DFT results

| formula | symmetry | system | functional | remark | result | measured |
|---|---|---|---|---|---|---|
| HfWCSi | R3m | - | WC | doubtful: it includes the strain energy of another functional's geometry | heat of formation -0.38 eV per atom | - |
| hafnium titanate | Pmn2₁ | under an applied pressure of 2 GPa | PBEsol | - | hole effective mass (harmonic mean over directions) 2.026 m₀ | - |
| Ga₇AlAs₈ | Cm | under biaxial strain of +1% in the (100) plane | PBE | - | average volume per atom 24.3 Å³/atom | - |
| SnGeSb4Te8 | P2/m | -0.75% uniaxial strain along [100] | HSE06@PBE | doubtful: the step to a band edge, which was taken from another method's bands, may not hold here | calculated energy band gap 0.43 eV | - |
| chalcopyrite CuGaSe2 | I-42d | at 2 GPa | PBE | without LO-TO splitting | highest Γ-point phonon frequency 251 cm^-1 | CuGaSe2 (I-42d) at ambient pressure: highest zone-centre phonon 257 cm⁻¹ (polarised infrared reflectivity) |
| HfMoO₄ | Pc | - | MACE-MPA-0 (machine-learned potential) | - | incompressibility 212 GPa | - |
| MgSiSb₂ | P4/mmm | - | PBEsol | doubtful | mean Fermi speed 8.591 10⁵ m/s | - |
| LaPbAlNbO₆ | F-43m | under biaxial strain of -4.5% in the (001) plane | r2SCAN | - | average volume per atom 11.6 Å³/atom | - |